Simulation summary

AM05 run on Rh₄Sn₃Pb₅ (P4̄3m, No. 215), +2.4% strain applied along the [110] axis finished: strain energy E_s = 1.733 meV per atom, σ_uniaxial (tensile > 0) = 1.261 GPa
DFT (PBEsol) run on Y₆Al₂C (Fm3̄m, No. 225) (remark: without LO-TO splitting) finished: highest-frequency Γ mode without LO–TO splitting = 452 cm^-1
r2SCAN meta-GGA run on MgCu₂Sn (P4/mmm, No. 123) finished: ΔE_f = 0.00 eV/atom
PET-MAD-S 1.6 (machine-learned potential) run on Lu₄N₂S₂Se (C2/m, No. 12) finished: V/N = 20.3 Å³/atom
DFT (PBEsol) run on MoIr₃ (P6₃/mmc, No. 194) finished: frequency of the lowest Γ-point optical mode (negative values denote imaginary frequencies) = 105.3 cm^-1
DFT-LDA run on HgZn₃Se₃Te (P3m1, No. 156) finished: calculated band gap = 0.00 eV
mBEEF run on Cs2PdTe2 (Immm) finished: V/N = 40.0 Å³/atom
PET-OMAD-S (machine-learned potential) run on ScAgSn₂ (P4/mmm, No. 123) finished: V/N = 20.8 Å³/atom
HSE06 hybrid DFT run on Sr₂Ca₂AsS₂Cl (Imm2, No. 44) finished: calculated band gap = 1.90 eV
DFT (PBEsol) run on InGa₃AsSb₃ (R3m, No. 160), under biaxial strain of -1.5% in the (0001) plane finished: mean density of states in a window of roughly ±0.2 eV centred on E_F = 0.070 states/eV per atom, strain energy E_s = 4.476 meV per atom, average in-plane stress (tensile positive) = -1.688 GPa
r2SCAN meta-GGA run on PtNi₂Si₃ (P4/mmm, No. 123) finished: ΔE_f = -0.19 eV/atom
TPSS run on NbSi (Pnma, No. 62) finished: ΔE_f = -0.62 eV/atom
DFT (PBEsol) run on InAuNiSn (P3m1, No. 156), under biaxial strain of +0.75% in the (112̄0) plane finished: mean density of states in a window of roughly ±0.2 eV centred on E_F = 0.515 states/eV per atom, mean carrier speed at the Fermi energy = 7.448 10⁵ m/s, directionally averaged bare plasma frequency = 6.930 eV, direction-averaged ρλ = 9.014 10⁻¹⁶ Ω m², average in-plane stress (tensile positive) = 0.979 GPa
DFT (PBEsol) run on ZrSi₂C₃ (Pmm2, No. 25) finished: frequency of the lowest Γ-point optical mode (negative values denote imaginary frequencies) = 89.60 cm^-1
DFT (PBEsol) run on Sc₂InYN₄ (P2/m, No. 10) finished: hole conductivity effective mass (directional harmonic mean) = 0.400 m0, G_H = 125.5 GPa, Hill Young's modulus E_H = 308.5 GPa, Poisson's ratio (Hill) = 0.229, v_L (polycrystal) = 7.782 km/s
HSE06+D3(BJ) run on HfV₂S₄Se₂ (P3̄m1, No. 164) finished: ΔE_f = -1.24 eV/atom
DFT (PBEsol) run on LiTiRhSi (F4̄3m, No. 216) finished: ΔE_f = -0.83 eV/atom
r2SCAN+D3(BJ) run on SnPt₂S₂Se₄ (C2/m, No. 12) finished: V/N = 22.1 Å³/atom
r2SCAN meta-GGA run on Ni₆Ga₄AlIn (I4/mmm, No. 139) (remark: without LO-TO splitting) finished: highest-frequency Γ mode without LO–TO splitting = 272 cm^-1
DFT (PBEsol) run on ordered Ta₀.₅Nb₀.₅As₂ (Cm, No. 8), +1.5% strain applied along the [001] axis finished: frequency of the lowest Γ-point optical mode (negative values denote imaginary frequencies) = 125.7 cm^-1
r2SCAN meta-GGA run on MgHgZnSe₃ (P3m1, No. 156), under biaxial strain of -1% in the (112̄0) plane (remark: without LO-TO splitting) finished: highest-frequency Γ mode without LO–TO splitting = 299 cm^-1
r2SCAN+rVV10 run on BaIrSiO₆ (P312, No. 149), +1% strain applied along the [112̄0] axis finished: magnetization M = 0.32 μ_B/atom
DFT (PBEsol) run on Ca2PdPt (Fm-3m) finished: ΔE_f = -0.73 eV/atom
MS-PBEl run on YScHf₂Ag₂ (P1̄, No. 2) (remark: doubtful: it includes the strain energy of another functional's geometry) finished: ΔE_mix vs. Cmcm ScHfAg and Cmcm YHfAg = 12.11 meV per atom
HISS run on LaAlSi (P6̄m2, No. 187) finished: calculated band gap = 0.00 eV
DFT (PBEsol) run on Hf₂TiVN₂ (Pm, No. 6) finished: frequency of the lowest Γ-point optical mode (negative values denote imaginary frequencies) = 91.71 cm^-1, λ = 0.299, electronic mean free path ℓ at room temperature = 4.932 nm
DFT-LDA run on NbPd₂Al (P4/mmm, No. 123) finished: frequency of the lowest Γ-point optical mode (negative values denote imaginary frequencies) = 119.1 cm^-1
r2SCAN meta-GGA run on alpha-cristobalite SiO₂ (P4₁2₁2, No. 92), +3% strain applied along the [001] axis (remark: without LO-TO splitting) finished: highest-frequency Γ mode without LO–TO splitting = 1213 cm^-1; vs experiment: unstrained SiO2 (P41212): highest zone-centre phonon = 1196 cm⁻¹ (powder, infrared spectroscopy)
DFT (PBEsol) run on ZnCd₃Se₂Te₂ (Cmm2, No. 35) finished: hole conductivity effective mass (directional harmonic mean) = 0.146 m0, G_H = 16.66 GPa, Hill Young's modulus E_H = 44.85 GPa, Poisson's ratio (Hill) = 0.346, v_L (polycrystal) = 3.507 km/s
r2SCAN meta-GGA run on NiCu (Pm3̄m, No. 221) finished: mean density of states in a window of roughly ±0.2 eV centred on E_F = 1.361 states/eV per atom, mean carrier speed at the Fermi energy = 2.095 10⁵ m/s, near-E_F spin polarization = -71.71 %, maximum atom-resolved spin moment = 0.245 μ_B
WC run on zinc blende ZnTe, 4 GPa finished: V/N = 25.9 Å³/atom; vs experiment: ZnTe (F-43m) at ambient pressure: volume = 28.22 Å³/atom (diffraction)
r2SCAN meta-GGA run on TaPt₂Ag (I4/mmm, No. 139) (remark: without LO-TO splitting) finished: highest-frequency Γ mode without LO–TO splitting = 188 cm^-1